DFT results

rVV10 predicts that Ti₂Br₅F (space group Amm2) has a density of states within about 0.2 eV of the Fermi level of 0.699 states/eV per atom, a shear modulus (Hill average) of 8.81 GPa, a Young's modulus (Hill average) of 22.43 GPa and a Poisson's ratio (Hill average) of 0.273. DFT-HSE06 gives Zr₂GeAs₃ (space group P4̄m2) a computed band gap of 0.00 eV. DFT-PBEsol gives LiTlGeF6 (space group F-43m) an elastic constant C11 of 37.45 GPa, an elastic constant C12 of 39.80 GPa, an elastic constant C44 of 18.52 GPa, a shear modulus (Hill average) of 7.54 GPa and a Young's modulus (Hill average) of 21.05 GPa. PBEsol+SOC predicts that FeIr₄ (space group C2/m) has a computed band gap of 0.00 eV. DFT-HSE06 predicts that Cd7STe6 (space group R3m) (-0.5% biaxial strain in the (0001) plane) has a computed band gap of 1.20 eV. DFT-PBEsol predicts that ordered Ga₀.₂₅Al₀.₇₅P₀.₇₅As₀.₂₅ (space group Pm) has an electron effective mass of 0.34 electron masses. HSE06+D3 predicts that β-acetonitrile (C2H3N) (space group Cmc21) has a lattice constant b of 5.199 Å, a lattice constant c of 7.739 Å, a density of 1.128 g/cm³, a mean distance to the nearest neighbour of 1.112 Å, a shortest distance from C to its first shell of neighbours of 1.090 Å and a longest distance from C to its first shell of neighbours of 1.155 Å. In experiments on it, a = 6.187, b = 5.282, c = 7.887 Å (206 K, diffraction, on the paper's own axes). DFT-r2SCAN predicts that HfV2WO10 (space group P4) (remark: doubtful: two programs disagree under PBEsol) has a shortest distance from W to its first shell of neighbours of 1.759 Å. optB86b-vdW predicts that Ag5Sn2 (space group P4/mmm) has a density of states within about 0.2 eV of the Fermi level of 0.329 states/eV per atom. DFT-r2SCAN predicts that CuTa₂Sb₃ (space group P4̄m2) has a volume of 19.7 Å³ per atom. PET-OMat-S (machine-learned potential) predicts that CrPt₄AuP (space group P4/mmm) has a shear modulus (Hill average) of 54.12 GPa, a Young's modulus (Hill average) of 147.0 GPa, an elastic constant C11 of 237.1 GPa, an elastic constant C12 of 172.8 GPa, an elastic constant C13 of 116.4 GPa and an elastic constant C33 of 271.2 GPa. SevenNet-l3i5 (machine-learned potential) predicts that Co₇NiGe₄ (space group C2/m) has a volume of 11.7 Å³ per atom. PET-OMat-S (machine-learned potential) predicts that BaFe₃O₄ (space group Cmmm) (remark: doubtful: it relaxed to a cell whose proportions differ from the given one's by over 8%; without LO-TO splitting) has a highest zone-center phonon of 575 cm⁻¹. DFT-PBEsol predicts that Ti₃Co₄Rh (space group R3̄m) has a density of states within about 0.2 eV of the Fermi level of 0.725 states/eV per atom, a shear modulus (Hill average) of 59.67 GPa, a Young's modulus (Hill average) of 163.7 GPa, an elastic constant C11 of 336.3 GPa, an elastic constant C12 of 189.3 GPa and an elastic constant C13 of 136.0 GPa. DFT-PBEsol gives Ni₃AgSn₂Sb (space group Cm) ((100) biaxial strain, ε = +3%) a density of states within about 0.2 eV of the Fermi level of 0.474 states/eV per atom, an energy relative to the unstrained cell of 13.44 meV/atom and a mean in-plane stress, positive in tension of 4.016 GPa. DFT-r2SCAN predicts that Ta₃Zr₂Fe₂ (space group C2/m) ((001) biaxial strain, ε = +2.4%) has a lattice constant a of 10.81 Å, a lattice constant b of 3.207 Å, a lattice constant c of 7.681 Å, a density of 11.27 g/cm³, a mean distance to the nearest neighbour of 2.507 Å and a shortest distance from Zr to its first shell of neighbours of 2.713 Å.